## tetragonal LuCoPO (P4/nmm)
DFT (r2SCAN) results
mean atomic volume: 14 A^3/atom

## tetragonal calcium molybdenum oxide (CaMo₂O₄) (I4₁/amd), +3.6% uniaxial strain along [100], other dimensions held
LAK results
magnetic moment per atom: 0.0 Bohr magnetons per atom

## orthorhombic intermetallic NbRuIrCo (Pmmm)
HSEsol results
bulk modulus B: 324 GPa

## 33R-SiC, +3% biaxial strain in the (0001) plane, other dimensions held
DFT (PBEsol) results
remark: without LO-TO splitting
highest-frequency Γ mode without LO–TO splitting: 907 cm-1
measured: unstrained SiC (3-layer polytype, F-43m): highest zone-centre phonon 795 cm⁻¹ (Raman)

## orthorhombic lanthanum gallium selenide (LaGaSe₂) (Pmc2₁)
hybrid DFT (HSE06) results
formation energy per atom: -1.6 eV/atom

## CoInSn4 (P4/mmm)
HSEsol results
calculated bandgap energy: 0.0 eV

## rhombohedral SrZnNBr (R3̄m)
WC results
remark: doubtful: it includes the strain energy of another functional's geometry
formation energy per atom: -0.8 eV/atom

## monoclinic Mg₂PbHg₃Se₃Te₃ (Cm)
DFT (PBEsol) results
remark: without LO-TO splitting
highest-frequency Γ mode without LO–TO splitting: 276 cm-1

## Ti4Mo4C3N (I4mm)
DFT (r2SCAN) results
N(E) within ~0.4 eV of EF: 0.344 states/eV per atom

## triclinic InAu₂AsS₄ (P1), at 4 GPa
DFT (r2SCAN) results
remark: without LO-TO splitting
highest-frequency Γ mode without LO–TO splitting: 375 cm-1

## orthorhombic vanadium tungsten niobium carbide (VWNbC₃) (Imm2)
DFT (PBEsol) results
bulk modulus B: 342 GPa

## hexagonal TiGe₂C₃ (P6₃mc)
PET-MAD-S 1.6+D3(BJ) (machine-learned potential) results
lowest zone-center optical phonon frequency (negative if imaginary): 60.09 cm-1
average κL at room temperature: 106.8 W/m-K
lattice thermal conductivity perpendicular to the c axis at room temperature: 129.1 W/m-K
κph ∥ c at room temperature: 62.30 W/m-K
average κL at room temperature (isotopically pure): 213.6 W/m-K

## triclinic palladium aluminum gallium telluride (Pd₂AlGaTe₈) (P1̄)
PET-OMat-S (machine-learned potential) results
bulk modulus B: 56 GPa

## cubic magnesium zinc thallium fluoride (MgZnTl₂F₆) (Fm3̄m)
PET-MAD-S 1.6 (machine-learned potential) results
lowest zone-center optical phonon frequency (negative if imaginary): 64.56 cm-1

## orthorhombic MgZnSSe (Pmm2), at 0.5 GPa
DFT (r2SCAN) results
unit-cell edge length a: 3.970 Å
lattice constant b: 4.005 Å
unit cell dimension c: 5.664 Å
density: 3.700 g/cm³
mean nearest-neighbour distance: 2.406 Å
minimum first-shell coordination distance d_min of Se: 2.447 Å

## tetragonal LiLa₂CuO₂S₂ (P4̄m2), +1.6% biaxial strain in the (100) plane
r2SCAN+D4 results
lowest zone-center optical phonon frequency (negative if imaginary): 63.46 cm-1
mean electronic dielectric constant ε∞: 5.744
static refractive index n(0) averaged over directions: 2.397

## orthorhombic Cd₃ZnS₂Te₂ (Pmm2)
GW (G0W0 from r2SCAN) results
calculated bandgap energy: 1.5 eV

## orthorhombic TiTa₂Ge₂Si₄ (C222)
MACE-MPA-0 (machine-learned potential) results
formation energy per atom: -0.4 eV/atom

## WHf3S8 (P-6m2)
r2SCAN+D3(BJ) results
remark: without LO-TO splitting
highest-frequency Γ mode without LO–TO splitting: 412 cm-1

## orthorhombic Sc₂O₂S (Immm)
OFR2 results
mean atomic volume: 15 A^3/atom
measured: Sc2O2S (P63/mmc): volume 13.43 Å³/atom (diffraction)

## monoclinic La₂Lu₂S₄TeSe (C2)
DFT (r2SCAN) results
formation energy per atom: -2.2 eV/atom

## tetragonal Co₄SiGe (P4/mmm)
WC results
N(E) within ~0.4 eV of EF: 1.530 states/eV per atom

## orthorhombic indium aluminum antimonide (InAl₂Sb₃) (Imm2)
DFT (PBEsol) results
me*: 0.05 m₀

## monoclinic lead tin zinc sulfide (PbSn₂ZnS₄) (Cm), +3% biaxial strain in the (100) plane
DFT (PBEsol) results
mean atomic volume: 25 A^3/atom